Simulation summary

Task: estimate the PBEsol + Boltzmann transport result for V (#229) (remark: the phonons aren't converged; the mean free path is too short for Boltzmann transport to be reliable).
Answer: phonon-limited electron mean free path at 295 K, calculated as ρλ divided by the phonon-limited resistivity 1.46 nm and current-weighted mean electron scattering length λ_mfp at 295 K 1.68 nm

Q: What does LDA on r2SCAN+rVV10 geometries give for a free-standing (110) slab of tetragonal (P42/nmc) ZrO2 with 2 cation layers (hkl relative to a 3.6 Å × 3.6 Å × 5.2 Å cell, unpassivated, symmetry enforced) (remark: not checked against measurements)?
A: The parent-crystal ΔE vs. bulk monoclinic (P21/c) is 54.7 meV per cation.

Task: estimate the RPA+rSE@PBEsol//r2SCAN+rVV10 result for HF adsorbed on amorphous HfO2 with 6.7 F per nm² (coverage 0.84 per nm², intact) (remark: not checked against measurements; one small patch, and a learned potential made the glass; the surface is metastable, as it has a lower form; at best metastable, as a reacted form is lower in r2SCAN+rVV10; a bond of the surface opens).
Answer: E_ads (negative for stable adsorption) -1.02 eV

Q: What does ωB97M-V//ωB97X-D3(BJ) give for the gas-phase dissociation ZrCpH2⁻ → ZrCpH⁻ + H (remark: not checked against measurements; a ground state's spin is unsure)?
A: The energy of dissociation at 0 K is 3.24 eV.

Q: What does LAK on r2SCAN geometries give for an In atom (neighbours O at 2.16, 2.21, 2.30, 2.30 and 2.46 Å; nearest metal Zn at 3.11 Å; 2.21 Å from the defect) with the most spin in its sphere at an O vacancy (charge +1; the missing O was bonded to 1 In and 2 Zn; nearest metals Zn at 2.1 Å, Zn at 2.2 Å, In at 2.2 Å, Zn at 3.5 Å and In at 5.0 Å) in amorphous InGaZnO4 of low density (5.24 g/cm³) (remark: not checked against measurements; a learned potential made the glass; the isotropic part lacks core polarization; this form is never the stable one in HSE06)?
A: The isotropic hyperfine constant A_iso of ¹¹⁵In is 3733 MHz, the ¹¹⁵In hyperfine coupling tensor principal component (smallest in magnitude) is 3666 MHz, the A_mid(¹¹⁵In) (hyperfine principal value of intermediate magnitude) is 3673 MHz and the strongest principal hyperfine coupling to the indium-115 nucleus is 3861 MHz.

Q: What does HSE06 hybrid DFT give for a Mn interstitial (Mn_i) in alpha-Al2O3 (remark: a lower state may be missing; less sure for a partly filled d or f shell; the host's gap may be too narrow; this method missed its lab check)?
A: The (+/2−) level relative to the valence band maximum is 7.45 eV and the (+/2−) level's depth below the conduction band minimum is 0.66 eV.

Q: What does PBEsol on rescaled r2SCAN geometries give for an extra C atom in amorphous Ta2N (in one cell, at the highest saddle of the easiest endless path, with nearby atoms Ta 2.00, Ta 2.03, Ta 2.18, Ta 2.42 Å away, without zero-point energy) (remark: not checked against measurements; an unconverged hop may be higher; for H in metallic glasses such barriers are mostly above the measured ones; a learned potential made the glass)?
A: The activation energy of permeation (per atom, from diamond) is 1.67 eV and the activation barrier for diffusion is 2.82 eV.

Q: What does rev-vdW-DF2 give for the band of the rock of SiH3 bonded to Ge (4 modes per cell) at the reacting site after the step Si2H6(g) → SiH3* + SiH3* (at two bonded surface atoms (bare Ge and bare Ge)) on otherwise H-covered Si(110) (1.3 nm² cell) (remark: the product may have lower forms)?
A: The intensity-weighted band centre (harmonic) is 492 1/cm.

Q: What does r2SCAN meta-GGA give for an O atom (bonded to 2 In and 2 Zn at 1.90 to 2.25 Å) in amorphous oxide with a metal composition of In:Ga:Zn = 2:1:3 (defect-free, melt-quenched sample 1) (remark: such values missed their lab check; a learned potential made the glass)?
A: The C_Q(¹⁷O) is 1.32 MHz and the asymmetry ηQ of the quadrupole coupling tensor is 0.71.

Task: estimate the r2SCAN+rVV10 result for wurtzite AlN co-doped with Ca (16.7% of cation sites) and Si (16.7% of cation sites) ((0001) film, -3% biaxial strain, one Al32Ca8Si8N48 SQS).
Answer: mean Z*⊥(Al), perpendicular to c 2.57 e, Z*33(Al), mean, with axis 3 along c 2.70 e, mean Z*⊥(Ca), perpendicular to c 2.23 e, Z*33(Ca), mean, with axis 3 along c 2.21 e, mean Z*⊥(Si), perpendicular to c 3.09 e and Z*33(Si), mean, with axis 3 along c 3.21 e

Q: What does HSE06 (partly with r2SCAN force constants) + T-matrix and Boltzmann transport give for Li at the Si position (LiSi) in 4H-SiC (4H phase, silicon k position, q = -3, 1×10²⁶ defects/m³, no scattering by free electrons or holes) (remark: the same calculation in r2SCAN missed its lab check on dopants that give free carriers; the defect's scattering is probably a little low)?
A: The κ_lat perpendicular to c at 300 K is 311 W/(m K) and the lattice contribution to the thermal conductivity in the c direction at 300 K is 265 W/(m K).

Task: estimate the r2SCAN meta-GGA result for an O atom (bonded to 1 In and 3 Zn; 3.04 Å from the defect) at an O vacancy holding one H (charge +1; as H on metal; the missing O was bonded to 1 In, 1 Ga and 2 Zn; nearest metals Ga at 1.7 Å, In at 2.2 Å, Zn at 2.9 Å, Zn at 3.0 Å and Zn at 3.0 Å) in amorphous oxide with a metal composition of In:Ga:Zn = 3:1:2 (remark: not checked against measurements; a learned potential made the glass; includes a lasting rearrangement of the glass; without the cell's charged background, about 0.2 eV higher per unit of positive charge; with the core hole its sign may differ).
Answer: O 1s XPS binding energy shift (initial-state approximation) referenced to the mean of all O sites in the defect-free film 0.35 eV and initial-state O 1s core-level shift (CLS) from the same atom's binding energy in the pristine structure 0.18 eV

Q: What does DD-PBE0 on HSE06 geometries give for a H interstitial adjacent to Cu at the Zn position (H_i–Cu_Zn) in zinc oxide ZnO (charge +1, spin 1/2, about Cs symmetry, nucleus: Cu with 3 O at 1.84 to 1.90 Å and 1 H at 1.99 Å, part of the defect and with the most spin)?
A: The Voronoi spin population of the atom is 0.701 electrons.

Q: What does r2SCAN meta-GGA give for a freestanding [2-1-10]-oriented nanowire, 0.48 nm in diameter, of niobium silicide NbSi2 (#180) (Nb2Si4 per period, 6 atoms in total) (remark: partly reconstructed from the ideal cut)?
A: The calculated band gap is 0.21 eV.
Experimentally, undoped NbSi2 (P6222) has a band gap of 0 eV (a metal, no gap).

Q: What does HSE06-D3(BJ)//r2SCAN+rVV10 give for the reaction O-H* + Hf(NMe2)4 → O-Hf(NMe2)3* + HNMe2 (Hf(NMe2)4 = tetrakis(dimethylamido)hafnium) on SiOCH model surface of methylated a-SiO2 (2.8 Si-CH3/nm², 1.4 OH/nm²) (1.45 nm² supercell) (remark: not checked against measurements; one patch of a glass that a learned potential made; the slab may have a lower form)?
A: The ΔE, separated reactants → adsorbed products is -2.50 eV, the ΔE, separated reactants → separated products is -1.75 eV and the gaseous product desorption energy is 0.75 eV.

Task: estimate the r2SCAN + Boltzmann transport with a constant mean free path result for intermetallic ZrTi2Ni9 (#166) (r2SCAN-relaxed structure) (remark: not checked against measurements).
Answer: [ρ(B) − ρ(0)]/ρ(0) (orbital, B ⊥ J, mean of three axes, Bλ = 100 T nm) 1.1 %, [ρ(B) − ρ(0)]/ρ(0) (orbital, B ⊥ J, mean of three axes, Bλ = 1000 T nm) 42 %, orbital contribution to the longitudinal magnetoresistance at Bλ = 100 T nm, averaged over x, y and z 0.42 % and orbital contribution to the longitudinal magnetoresistance at Bλ = 1000 T nm, averaged over x, y and z 11 %